Computed values

Crystal & Symmetry & Case & experimental value & Theory & Remark & Result \\
\hline
(110)-oriented rock-salt titanium carbide surface & Fm-3m & d_slab = 9.1 Å & TiC (Fm-3m): mean surface energy = 1.19 J/m² (polycrystal) & MACE-MPA-0 (machine-learned potential) & - & surface energy 3.44 J/m² \\
α-titanium trichloride & - & 2D form, number of layers: 2 & - & DFT-LDA & - & largest spin moment on one atom 0.721 μB \\
aluminum antimonide & F-43m & - & volume = 28.86 Å³/atom (diffraction) & DFT (PBE) & - & volume 30.2 Å³ per atom \\
(11-20)-oriented Ga2Al2P3As surface & R3m & d_slab = 7.9 Å & - & DFT (PBE) & - & ionization energy 5.46 eV \\
ordered Sn0.5Ge0.5Se & P2_1/m & 2D form, number of layers: 4 & - & HSE06@PBE & - & calculated band gap 1.01 eV \\
ZnSiN2 & P3m1 & (11-20) surface, 6.1 Å film & - & DFT (PBEsol) & - & ionization energy 5.44 eV \\
Sn2Si3C4Ge & Cm & - & - & DFT (PBE) & - & lattice constant a 11.11 Å; lattice constant b 3.255 Å; lattice constant c 8.912 Å \\
rhombohedral bismuth telluride & - & 2D form, number of layers: 2 & Bi2Te3 (R-3m): ionisation energy = 5.3 eV (photoemission threshold) & r2SCAN+D3(BJ) & - & ionization energy 5.26 eV \\
HfNbN2 & P4/mmm & - & - & DFT (PBE) & doubtful: it includes the strain energy of another functional's geometry & energy of mixing from HfN and NbN in the Fm-3m structure 7.192 meV/atom \\
Sr2AlIn3S8 & Pm & - & - & DFT (PBE) & - & volume 26.2 Å³ per atom \\
ordered In0.5Ga0.5Sb & Cm & - & - & DFT (PBE) & - & shortest distance between two atoms 2.870 Å \\
PtNiSi2 & P4mm & Au(Pt), 25% Au doping & - & DFT-LDA & - & density of states within about 0.4 eV of the Fermi level 0.331 states/eV per atom \\